Crystal, Space group, Case, Method, Lattice constant a [Å], Lattice constant b [Å], Lattice constant c [Å], Density [g/cm³], Mean distance to the nearest neighbour [Å], Shortest distance from Se to its first shell of neighbours [Å], measured
Rb₂Pd₃Se₄, Fddd, -1.5% biaxial strain in the (001) plane, GGA-PBEsol, 6.253, 10.91, 27.35, 5.737, 2.709, 2.449, "Rb2Pd3Se4 (Fddd): a = 11.076 Å (Guinier X-ray powder diffraction, on the paper's own axes)"